DFT results

According to r²SCAN+rVV10, TlSO2Br in Pmmn has a hole effective mass along a of 0.26 m0, a mh* (∥ c) of 1.5 m0 and a hole effective mass along [010] of 13 m0.
According to HSE, BaCu2SnS4 in P3121 has a calculated minimum direct energy gap of 1.62 eV, a calculated E_gap with SO coupling of 1.60 eV and a calculated lowest direct bandgap including spin-orbit interaction of 1.61 eV. Experimentally, it has a band gap of 1.88 eV (UV-vis diffuse reflectance).